* TiV2NbO8 (Cmmm, orthorhombic): DFT (PBEsol) magnetization M 0.25 Bohr magnetons per atom
* Al2SeS, freestanding sheet, in-plane strain: +3%, biaxial: DFT (PBEsol) average nearest-neighbour interatomic distance 2.411 Å, thickness d from the bottommost to the topmost atom 4.720 Å, shortest Se–neighbor distance in the first coordination shell 2.453 Å, longest Se bond length in the first coordination shell 2.453 Å
* AlB2N3 (Cmc21): DFT (PBE) (remark: doubtful) directionally averaged hole effective mass (harmonic mean) 1.090 m_e
* TiSiO4 (P-3m1, trigonal): DFT (PBE) directionally averaged hole effective mass (harmonic mean) 1.162 m_e
* Mg2CdZn3O6 (P3m1, trigonal): DFT (PBE) elastic stiffness coefficient c13 94.47 GPa, elastic stiffness coefficient c33 280.9 GPa, elastic stiffness coefficient c44 55.24 GPa
* tetragonal PbTiO3: DFT (PBEsol) directionally averaged hole effective mass (harmonic mean) 0.470 m_e
* VCoNiSi6 (I4mm, tetragonal): MACE-MPA-0 (machine-learned potential) bulk modulus B_0 143 GPa
* SnGe2Se3 (P-3m1, trigonal): DFT (PBEsol) mean atomic volume 23.0 Å³ per atom
* WSnTe4 (P3m1): rVV10 density of states within about 0.2 eV of the Fermi energy 0.675 states/eV per atom
* LiMgIn2 (F-43m), at 3 GPa: DFT (PBEsol) lattice parameter along the a axis 6.892 Å, crystal density 5.294 g/cm3, average nearest-neighbour interatomic distance 2.984 Å, shortest Mg–neighbor distance in the first coordination shell 2.984 Å, longest Mg bond length in the first coordination shell 2.984 Å, change in cell volume -6.626 %
* Zn2SSe (P-4m2): r2SCAN meta-GGA (remark: doubtful: it includes the strain energy of another functional's geometry) relative energy E_rel (reference: P63mc structure) -4.42 meV per atom
* LiAg3 (I4/mmm, tetragonal), +1.5% (001) biaxial strain: DFT (PBEsol) strain perpendicular to the (001) plane -2.079 %
* CdZnSi2O6 (R3), +3% uniaxial strain along [1-100]: CHGNet 0.3.0 (machine-learned potential) elastic strain energy 6.413 meV per atom, axial stress under uniaxial loading (tensile positive) 6.389 GPa
* ScF3 (P-3m1), at 12 GPa: DFT-LDA (remark: doubtful) lowest zone-center optical phonon frequency (negative if imaginary) 197.0 cm⁻¹
* Sc9WCo3P (P63/mmc, hexagonal): DFT (PBE) magnetization M 0.00 Bohr magnetons per atom
* B20 AuBe: DFT-LDA density of states within about 0.2 eV of the Fermi energy 0.227 states/eV per atom
* In4AlP5 (R3m), -1% uniaxial strain along [0001]: r2SCAN+rVV10 directionally averaged hole effective mass (harmonic mean) 0.230 m_e
* KMgScN2 (P-4m2), +0.8% uniaxial strain along [001]: GW (G0W0@PBE) computed smallest direct gap 3.386 eV
* Pt6PbSi2 (P-62m, hexagonal): DFT (PBEsol) density of states within about 0.2 eV of the Fermi energy 0.218 states/eV per atom
* HfVS4 (P-4m2): PET-OMat-S (machine-learned potential) mean atomic volume 18.9 Å³ per atom
* Ba2SrSeO6 (Fm-3m, cubic): DFT (PBEsol) crystal density 6.142 g/cm3, average nearest-neighbour interatomic distance 2.101 Å, lattice parameter along the a axis 8.344 Å, mean distance between the selenium site and the 6 closest atoms 1.819 Å
* InGa2N3 (I-4m2, tetragonal): GFN1-xTB (tight binding) lowest zone-center optical phonon frequency (negative if imaginary) 89.21 cm⁻¹
* 3C-AlN, -0.8% (001) biaxial strain: DFT (PBE) ε(0) 8.6; vs experiment: AlN (F-43m): static permittivity = 8.07 (film, from the ellipsometric dielectric function)
* WSnSe4 (P-6m2, hexagonal), -1.2% (0001) biaxial strain: LAK computed band gap 0.00 eV
* WAs2O7 (P21/c), +1.6% biaxial strain in the (010) plane: HSE06@PBE computed band gap 4.10 eV
* Bi5SbSe6 (P3m1): HSE06 hybrid DFT (remark: doubtful: the step to a band edge, which was taken from another method's bands, may not hold here) computed band gap 0.00 eV
* WTiO4 (Pnc2, orthorhombic), -0.8% strain applied along the [100] axis: DFT (PBEsol) longest O bond length in the first coordination shell 2.074 Å, mean transverse strain ε_trans 0.236 %
* InGa3Al2As6 (P3m1, trigonal), -0.5% (11-20) biaxial strain: DFT (PBEsol) mean atomic volume 23.5 Å³ per atom
* cubic perovskite SrNbO3 (Pm-3m, cubic), biaxially strained by +1% in the (001) plane, cell otherwise fixed: PET-MAD-S 1.6 (machine-learned potential) elastic strain energy 3.561 meV per atom, half-trace of the in-plane stress tensor (compression negative) 4.225 GPa
* SnSi2Ge3 (C222), +2% biaxial strain in the (001) plane, other dimensions held: HSE06@PBE computed band gap 0.70 eV
* Ge4S2SeTe (Pm, monoclinic), Pm configuration, 67% heteroatomic pairs: PET-OMat-S (machine-learned potential) (remark: doubtful: it includes the strain energy of another functional's geometry) E − E(Pm order, 22% unlike pairs) 0.226 meV per atom
* Mn3GaP (Pm-3m): HSE03 (remark: not the ground state) magnetization M 2.27 Bohr magnetons per atom